NiLa2P2Se (No. 187) by DFT-PBEsol → net magnetic moment 0.33 μB per atom
CoNiTi2O6 (R3), +3.6% uniaxial strain along [0001], other dimensions held by DFT-r2SCAN (remark: not the ground state) → net magnetic moment 0.50 μB per atom
CaMnF4 (I4/mcm) by DFT-PBEsol → net magnetic moment 0.83 μB per atom
Pb2VReO6 (C2/m) by PBE+U → net magnetic moment 0.20 μB per atom
holmium oxytelluride (No. 164), on the lattice of Ho2O2Se by DFT-PBEsol → net magnetic moment 1.56 μB per atom
rock-salt manganese telluride (No. 225), on the lattice of CrTe by HSEsol → net magnetic moment 2.50 μB per atom
VCuKN2 (No. 115), -1% biaxial strain in the (001) plane by DFT (LDA) (remark: doubtful) → net magnetic moment 0.03 μB per atom
fcc iron (No. 225) by DFT-r2SCAN (remark: not the ground state) → net magnetic moment 2.76 μB per atom [experiment: Fe (fcc, Fm-3m): saturation moment per atom = 2.5 μB (film, metastable fcc, epitaxial, high-spin, lattice constant 3.65 A)]
L21 FeCo2Si by WC → net magnetic moment 1.30 μB per atom [experiment: saturation moment per atom = 1.5 μB (Heusler L2_1, low temperature magnetometry)]
A-gadolinia, -1.5% uniaxial strain along [1-100] by optB86b-vdW+U → net magnetic moment 2.80 μB per atom
Al8Co2TaTi (No. 44), +3% biaxial strain in the (001) plane by DFT-PBEsol → net magnetic moment 0.03 μB per atom
Ge2VSbTe5 (No. 156), -2.25% biaxial strain in the (0001) plane by DFT-HSE06 (remark: doubtful: the run may have ended in a false, metastable or unconverged electronic or spin state) → net magnetic moment 0.24 μB per atom